Simulation summary

crystal; symmetry; experiment; method; Θ_D [K]
half-Heusler titanium cobalt antimonide; F-43m; Debye temperature = 416 K (polycrystal, from elastic constants, from speeds of sound); PBE0; 443
magnesium aluminate spinel; Fd-3m; Debye temperature = 879 K (spinel, 298 K, from elastic constants, from room-temperature elastic data); r2SCANh; 866
wurtzite indium nitride; -; Debye temperature = 660 K (wurtzite, calorimetric, calorimetry); r2SCANh; 393
K4Si23 clathrate; -; Debye temperature = 577 K (type-I clathrate); r2SCAN0; 586
Os; P63/mmc; Debye temperature = 500 K (hexagonal); r2SCAN0; 516
HgCr2Se4; Fd-3m; Debye temperature = 540 K (spinel, high temperature range); B3LYP; 250
sodium iodide; Fm-3m; Debye temperature = 164 K (cubic, single crystal); B3LYP; 154
AlB2-type MgB2; P6/mmm; Debye temperature = 900 K (calorimetric, specific heat); r2SCAN0; 1089
cobalt phosphorus trisulfide; C2/m; -; HSEsol; 291
SrAuSi3; I4mm; Debye temperature = 410 K (polycrystal, calorimetric, low-temperature specific heat); HSE06+D3; 354
PtAs2; Pa-3; Debye temperature = 325 K (approximate); r2SCAN0; 415
beta-iron disilicide; -; Debye temperature = 630 K (0 K, calorimetric, heat capacity); HSE06; 779
EuAuSb; P63/mmc; -; HSEsol; 207
chalcopyrite zinc germanium arsenide; -; Debye temperature = 263 K (from elastic constants); B3LYP; 329
A15 niobium-germanium; Pm-3n; Debye temperature = 302 K; PBE0; 256
chalcopyrite silver gallium sulfide; -; Debye temperature = 255 K (T → 0 K); PBE0; 265
L10 PtHg; -; PtHg (tetragonally distorted cubic, P4/mmm): Debye temperature = 206 K (from recoil-free fraction, two-phase PtHg + Hg2Pt sample, 199Hg Mössbauer spectroscopy); B3LYP; 159
bcc barium; -; Debye temperature = 111 K (compiled low-temperature limit); r2SCANh; 107
marcasite-type chromium diantimonide; -; Debye temperature = 291.1 K (single crystal, calorimetric, T^3 fit of low-temperature heat capacity); r2SCANh; 292
α-CsCl; Pm-3m; Debye temperature = 161.3 K (CsCl type, 286 K, from elastic constants, Hill average from single-crystal constants); HSE06+D3; 174
thiospinel manganese thiochromite; -; -; HSE06; 399
KAl3(SO4)2(OH)6; R-3m; -; PBE0; 636
rhombohedral bismuth selenide; R-3m; Debye temperature = 180 K; HSE06+D3; 201
Cr2AlC MAX phase; P63/mmc; Debye temperature = 673 K (211 MAX phase, calorimetric); HSEsol; 707